Simulation summary

Task: estimate the optB88-vdW result for Ti2N2ClBr in No. 25.
Answer: directional harmonic mean hole mass ⟨1/mh*⟩⁻¹ 0.330 m_0

Experimentally, PbTiO3 (P4mm) has a volume of 12.67 Å³/atom (158 K, diffraction).
Q: What does DFT-LDA give for cubic lead titanium oxide (optimization started from an orthorhombic Pmmm cell)?
A: The volume is 12 Å³/atom.

Task: estimate the GGA-PBEsol result for HfO2 in P42/nmc (+1.6% uniaxial strain along [100], other dimensions held).
Answer: ΔE vs. the undeformed cell 3.262 meV/atom and uniaxial stress (+ tensile, − compressive) 5.919 GPa

Q: What does GGA-PBEsol give for Ni2Ge in P63/mmc (at 1.5 GPa)?
A: The D(E) averaged from about 0.2 eV below to about 0.2 eV above EF is 0.603 states/eV per atom.

Experimentally, ZnS (F-43m) has a band gap of 3.8 eV (zincblende, direct).
Q: What does B3PW91 give for cubic zinc(II) sulfide?
A: The calculated minimum direct energy gap is 3.321 eV.

Task: estimate the GGA-PBEsol result for the Li-Ga compound LiGa2 in No. 191 (remark: doubtful).
Answer: total DOS at the Fermi energy 0.319 states/eV per atom and Fermi-surface average of vF 9.103 10⁵ m/s

In experiments on Si (Fd-3m), the highest zone-centre phonon is 520 cm⁻¹ (Raman scattering).
Q: What does PET-OMAD-S (machine-learned potential) give for diamond cubic Si in Fd-3m (remark: without LO-TO splitting)?
A: The highest phonon wavenumber at q = 0 (without LO–TO splitting) is 506 cm^-1.

Task: estimate the HSE06@PBE result for HfSiC2 in P3m1.
Answer: calculated minimum direct energy gap 1.668 eV